Calculated properties

cubic S<sub>3</sub>Sr<sub>4</sub>Te (space group Pm-3m, cubic) by r²SCAN → electron effective mass 0.40 m_e
tetragonal GeO<sub>4</sub>Sn (space group I4<sub>1</sub>/a, tetragonal), (001) slab, 5.5 Å slab by PBE → electron affinity 6.46 eV
AuCu3-type ScIn3 (space group Pm-3m), (111) surface, 10.3 Å film by PBEsol (remark: doubtful) → density of states within about 0.2 eV of the Fermi level 0.547 states/eV per atom
C15 Cr<sub>2</sub>Nb, Mo<sub>Cr</sub>, 1/16 substitution by PBE → substitution energy 0.33 eV
hexagonal Se<sub>4</sub>TaW (space group P-6m2, hexagonal), I<sub>Se</sub> (next to 3 W), 1/16 substitution by PBE+D3(BJ) → density of states within about 0.4 eV of the Fermi level 0.341 states/eV per atom
rock-salt LiCl (space group Fm-3m), (110) surface, 12.6 Å film by SevenNet-l3i5 (machine-learned potential) → surface energy 0.30 J/m2
HfZrN2 (space group C2/m) by r²SCAN → density of states within about 0.4 eV of the Fermi level 0.302 states/eV per atom
tetragonal Mg<sub>4</sub>OSb<sub>2</sub> (space group I4/mmm, tetragonal) by PBEsol → volume 19.1 Å³/atom
hexagonal NiPd (space group P-6m2, hexagonal) by PBE → density of states within about 0.2 eV of the Fermi level 2.026 states/eV per atom, mean Fermi velocity 1.961 10⁵ m/s, spin polarisation near the Fermi level -84.04 %, largest spin moment on one atom 0.906 μB, shear modulus (Hill average) 50.43 GPa, Young's modulus (Hill average) 137.8 GPa
monoclinic NaS<sub>4</sub>ScY<sub>2</sub> (space group C2/m, monoclinic) by r²SCAN → density of states within about 0.2 eV of the Fermi level 0.339 states/eV per atom
HfNCl (space group Pmmn), sheet, 1 layer by PBE+D3(BJ) → formation energy -1.87 eV/atom
monoclinic Al<sub>3</sub>As<sub>2</sub>In<sub>3</sub>PSb<sub>3</sub> (space group Cm, monoclinic) by PBE → formation energy -0.22 eV/atom
In3Ga2Sb5 (space group C2) by PBEsol → lowest optical phonon at the zone centre (negative if imaginary) 51.23 cm⁻¹
stishovite (silica) by vdW-DF2 → electron effective mass 0.53 m_e [experiment: SiO2 (amorphous): electron mass 0.5 m_e (film, tunnelling effective mass, thermally grown thin oxide, Fowler-Nordheim tunnelling)]
beta-NNbO, (001) slab, 10.2 Å slab by PBE0@PBE → computed band gap 3.61 eV [experiment: NNbO (P21/c): optical gap 2.1 eV (at an unstated temperature, on a film)]
monoclinic KS<sub>2</sub>Sb (space group C2/c, monoclinic), (001) slab, 14.8 Å slab by r²SCAN (remark: doubtful: it includes the strain energy of another functional's geometry) → surface energy 0.17 J/m2
monoclinic As<sub>4</sub>Fe<sub>3</sub>Li<sub>4</sub>MnO<sub>16</sub> (space group Pm, monoclinic) by HSE06 (remark: not the ground state) → largest spin moment on one atom 4.609 μB
corderoite (Cl<sub>2</sub>Hg<sub>3</sub>S<sub>2</sub>) (space group I2<sub>1</sub>3, cubic), Se<sub>Cl</sub>, 12.5% Se doping by PBE → computed widest gap near the Fermi level 0.634 eV, computed gap between filled and empty levels 0.608 eV [experiment: undoped Cl2Hg3S2 (I213): band gap 2.56 eV (indirect)]
hexagonal C<sub>2</sub>SiTi (space group P6<sub>3</sub>mc, hexagonal), (11-20) slab, 8.1 Å slab by PBE → surface energy 1.94 J/m2
tetragonal NbRu<sub>3</sub> (space group P4/mmm, tetragonal), Ni<sub>Ru</sub> (site 2 of 2), doped at 1 in 24, biaxially strained by -1.6% in the (001) plane by PBEsol → lattice constant a 3.788 Å, lattice constant c 3.903 Å, mean distance from the doped site to its 12 nearest neighbours 2.687 Å, change in volume per atom -0.401 %
monoclinic silver(II,III) oxide (space group P2<sub>1</sub>/c, monoclinic), (010) slab, 9.2 Å slab by PBEsol → surface energy 1.07 J/m2
CoFe, slab cut parallel to the (110) plane, thickness of about 8 Å, with substitution of the outermost Co by Ni by PBEsol → magnetic moment 2.07 μB/atom
orthorhombic GeSiW<sub>2</sub> (space group Pmm2, orthorhombic), neutral V<sub>W</sub> (next to 4 Ge and 2 Si), 32-atom cell, chemical potentials of the pure elements by MACE-MPA-0 (machine-learned potential) → formation energy 0.83 eV
monoclinic N<sub>4</sub>Si<sub>2</sub>Zr (space group P2<sub>1</sub>/m, monoclinic) by PET-MAD-S 1.6+D3(BJ) (machine-learned potential) → formation energy -1.35 eV/atom
barium hydride chloride, slab cut parallel to the (100) plane, thickness of about 9 Å, with substitution of the outermost Ba by Sr by PBEsol → ionization potential 5.54 eV
NiPt3As8 (space group R-3) by PBEsol → transverse speed of sound in a polycrystal 2.927 km/s, elastic Debye temperature 374.6 K
monoclinic SSeW (space group Cm, monoclinic), two-dimensional structure, 2-layer slab by LAK (remark: doubtful) → electron affinity 4.00 eV
monoclinic Ga<sub>4</sub>SSe<sub>3</sub> (space group Cm, monoclinic), two-dimensional structure, 2-layer slab by PET-OMat-S+D3(BJ) (machine-learned potential) → cleavage energy 0.31 J/m2
hexagonal Co<sub>2</sub>In<sub>9</sub>K (space group P6/mmm, hexagonal) by PBE → volume 24.4 Å³/atom [experiment: volume 23.63 Å³/atom (293 K, diffraction)]
Nowotny–Juza lithium zinc nitride by RPBE+D3 (remark: doubtful: it includes the strain energy of another functional's geometry) → formation energy -0.31 eV/atom [experiment: formation enthalpy -0.475 eV/atom (powder, high-temperature oxide melt drop solution calorimetry)]
Cr₃AlO₄Cl₄, neutral vacancy on the Cr sublattice (V_Cr) (6-fold site) in a sheet, 24-atom supercell by HSE06 → computed gap between filled and empty levels 0.623 eV, net spin moment of the cell 12 μB, largest spin moment on one atom 2.731 μB
delafossite AgO<sub>2</sub>Rh, Mn<sub>Ag</sub>, 25% Mn doping by PBEsol+U (remark: doubtful: the moment doesn't fit the electron count, so bands are partly filled on this k-mesh) → net spin moment of the cell 4.509 μB, largest spin moment on one atom 4.187 μB